DFT results

compound	space group	system	theory	refractive index at 589 nm with excitons	observed
BiTaNa2O6	R3, No. 146	-	HSE06+BSE	2.474	-
8H-SiC	-	+3% strain applied along the [1-100] axis	HSE06+BSE	2.744	unstrained SiC (phase not stated): refractive index = 2.68
Li3ClI2	Imm2, No. 44	-1.5% (001) biaxial strain	HSE06+BSE	1.987	-
Mg5ZnO6	P4/mmm	+3% biaxial strain in the (001) plane, other dimensions held	HSE06+BSE	1.898	-
PbBrI	P21/m, No. 11	-	HSE06+BSE	2.702	-
ordered Cs0.75Rb0.25Br	Cmmm, No. 65	+3% strain applied along the [001] axis	HSE06+BSE	1.778	-
MgBa2S2I2	I4/mmm, No. 139	-	HSE06+BSE	2.340	-
LiAlTe2	I-42d	-	HSE06+BSE	2.783	-
ordered Ga0.4Al0.6N	Imm2, No. 44	-	HSE06+BSE	2.305	-
ScIn3O6	R-3, No. 148	cell parameters taken from Y3ScO6	G0W0+BSE	2.215	-
SnKFI2	P21/m, No. 11	+1.5% (001) biaxial strain	G0W0+BSE	2.377	-
two-layer pseudowollastonite (CaSiO3)	-	(001)-plane biaxial strain: +2%, cell clamped out of plane	G0W0+BSE	1.678	unstrained CaSiO3 (pseudowollastonite, C2/c): refractive index = 1.611 (at 589 nm)
SnSc2SrO6	R3, No. 146	under an applied pressure of 4 GPa	HSE06+BSE	2.082	-
SnZrO4	Cmmm, No. 65	1/1 SL	G0W0+BSE	2.099	-
cubic perovskite TaRbO3	-	cell parameters taken from KTaO3	HSE06+BSE	2.424	-
YScO3	Imma	-	G0W0+BSE	2.080	-
ZrGeO4	Pmn21, No. 31	cell parameters taken from TiGeO4	HSE06+BSE	2.089	-
Be2PN3	Cmc21, No. 36	under an applied pressure of 10 GPa	HSE06+BSE	2.146	-
CaGe4O9	C2, No. 5	+0.5% (010) biaxial strain	HSE06+BSE	1.879	-
B2NAs	I-42d, No. 122	cell parameters taken from B2NP	HSE06+BSE	2.903	-
BeSe	P42/mnm	-	HSE06+BSE	2.603	-
CaIrO3-type MgSiO3	-	+1% strain applied along the [010] axis	HSE06+BSE	1.857	unstrained MgSiO3 (clinoenstatite): refractive index = 1.654 (at 589 nm, single listed index)
Al2SrSe4	I422, No. 97	cell parameters taken from CaAl2Se4	HSE06+BSE	2.653	-
Al2GaN3	P63mc, No. 186	under an applied pressure of 16 GPa	HSE06+BSE	2.217	Al2GaN3 (alloy, P63mc): refractive index = 2.211 (film, along c, prism coupling at 632.8 nm)